Simulation summary

1. 1T-MnSe2 (P-3m1), +2.25% biaxial strain in the (0001) plane: HSE net magnetic moment μ 1.01 Bohr magnetons per atom; vs expt.: MnSe2 (P-3m1): saturation moment per atom = 1.3 μB (monolayer, film, approximate, MBE-grown on GaSe-seeded GaAs)
2. CrNi4 (I4/m, #87), using the WNi4 cell parameters: MACE-MPA-0 (machine-learned potential) (remark: without LO-TO splitting) highest-frequency Γ mode without LO–TO splitting 211 1/cm
3. ordered TaGe0.5Si1.5 (P4/nmm, #129): WC theoretical band gap 0.00 eV; vs expt.: TaGe0.5Si1.5 (alloy): band gap = 0 eV (metallic, no gap)
4. Ba2La2InGa3Al4 (I4mm, #107), using the Ba2Sr2InGa3Al4 cell parameters: HSE theoretical band gap 0.00 eV
5. Ti4NbCo (P4/mmm, #123): HSE (remark: without LO-TO splitting) highest-frequency Γ mode without LO–TO splitting 289 1/cm
6. ordered In0.4Al0.6N (R-3m, #166): HISS theoretical band gap 4.28 eV
7. ZrPbO4 (I41md, #109): GGA-PBEsol enthalpy of formation -2.12 eV per atom
8. Ag5In (P-62m, #189): r²SCAN average volume per atom 17.9 Å^3/atom
9. Sc3Ti2GaCo6 (Immm, #71): rev-vdW-DF2 density of states within about 0.4 eV of the Fermi energy 0.654 states/eV per atom, spin polarization P close to the Fermi level 19.76 %, largest single-site spin moment (m_max) 0.506 μ_B
10. Ni3Sb (I4/mmm, #139): HSE average volume per atom 12.5 Å^3/atom; vs expt.: Ni3Sb (Pmmn): volume = 13.02 Å³/atom (diffraction)
11. hexagonal WC, +2.4% strain applied along the [0001] axis: HSE12+SOC minimum optical phonon frequency ω_min at the Γ point (imaginary modes negative) 531.5 1/cm
12. Hf3Ti3Fe4Ni2 (I4/mmm): PET-OMat-S (machine-learned potential) average volume per atom 14.4 Å^3/atom
13. Sr8Co3Ru (Pm-3m, #221), using the Sr8RuIr3 cell parameters: GGA-PBEsol density of states within about 0.4 eV of the Fermi energy 1.813 states/eV per atom, spin polarization P close to the Fermi level -49.70 %, largest single-site spin moment (m_max) 0.714 μ_B
14. BaRhCu2 (R3m, #160): HSE density of states within about 0.2 eV of the Fermi energy 0.354 states/eV per atom, average electron speed at the Fermi level 7.157 10⁵ m/s
15. GaTlF6 (R-3): r²SCAN-L average volume per atom 13.2 Å^3/atom
16. K2TeBr4I2 (I4/m, #87): HSE theoretical lowest direct band-gap energy E_dir 2.829 eV